Calculations on RbIn5S8 (C2/m, #12) with DFT (r2SCAN) yield a cell length a of 19.12 Å, a unit-cell parameter b of 3.884 Å and a c-axis length of 9.346 Å. As measured, it has a = 18.953, b = 3.846, c = 9.208 Å (cell quoted from ICSD 40877, on the paper's own axes).
With hybrid DFT (HSE06), we obtain for a substitutional tellurium impurity at the vanadium site in alpha-Zn3V2O8 (1 in 4) a cell length a of 6.152 Å, a unit-cell parameter b of 11.81 Å, a c-axis length of 8.349 Å, an average of the 4 shortest interatomic distances from the doping site of 1.941 Å and a ΔV/V (per-atom volumes) of 4.239 %.
With r2SCAN+D3(BJ), we obtain for Mo4S7Se (P3m1, #156) a cell length a of 3.185 Å and a c-axis length of 24.81 Å.
Calculations on Fe2Co2Pd3Ni (P2/m, #10) with DFT (PBEsol) yield a cell length a of 4.516 Å, a unit-cell parameter b of 2.605 Å and a c-axis length of 8.576 Å.
With DFT (r2SCAN), we obtain for Li substituting for Mg in Mg2Pt9Sb (P4/mmm) (1 in 8) a cell length a of 3.946 Å, a c-axis length of 11.97 Å, an average of the 12 shortest interatomic distances from the doping site of 2.757 Å and a ΔV/V (per-atom volumes) of -0.418 %.
Calculations on CaIn2Ir4Ge4 (I-42m) with DFT (r2SCAN) yield a cell length a of 6.902 Å, a c-axis length of 8.756 Å, a D_calc of 10.58 g/cm^3, an avg. NN distance r_NN of 2.507 Å and a shortest interatomic distance of 2.362 Å.
With DFT (r2SCAN), we obtain for a substitutional lithium impurity at the zinc site in Rh3Zn (I4/mmm, #139) (1 in 8) a cell length a of 3.781 Å, a c-axis length of 7.571 Å, an average of the 12 shortest interatomic distances from the doping site of 2.663 Å and a ΔV/V (per-atom volumes) of -0.416 %.
Calculations on Cu substituting for Co in ZrCoZn4 (Pmma) (12.5% Cu) with DFT (r2SCAN) yield a cell length a of 6.725 Å, a unit-cell parameter b of 4.061 Å, a c-axis length of 6.529 Å, an average of the 7 shortest interatomic distances from the doping site of 2.453 Å and a ΔV/V (per-atom volumes) of 0.312 %.
With DFT (r2SCAN), we obtain for a substitutional lead impurity at the silicon site (site 8 of 9) in Sn6GeSi9 (Cm, #8) (1 in 27) a cell length a of 7.234 Å, a unit-cell parameter b of 4.177 Å, a c-axis length of 27.49 Å, an average of the 4 shortest interatomic distances from the doping site of 2.701 Å and a ΔV/V (per-atom volumes) of 1.449 %.
Calculations on a substitutional nickel impurity at the manganese site in Mn2CoB2 (Cmmm, #65) (8.33% Ni) with DFT (PBEsol) yield a cell length a of 2.914 Å, a unit-cell parameter b of 10.36 Å, a c-axis length of 2.851 Å, an average of the 6 shortest interatomic distances from the doping site of 2.124 Å and a ΔV/V (per-atom volumes) of 0.001 %.
Calculations on a substitutional gallium impurity at the lead site in PbHgSSe (P3m1, #156) (1 in 9) with DFT (r2SCAN) yield a cell length a of 4.318 Å, a c-axis length of 7.073 Å, an average of the 3 shortest interatomic distances from the doping site of 2.225 Å and a ΔV/V (per-atom volumes) of -0.148 %.
With DFT (r2SCAN), we obtain for a substitutional lanthanum impurity at the yttrium site in Mg2YGe2 (I4/mmm, #139) (1 in 5) a cell length a of 4.248 Å, a c-axis length of 11.78 Å, an average of the 16 shortest interatomic distances from the doping site of 3.455 Å and a ΔV/V (per-atom volumes) of 1.500 %.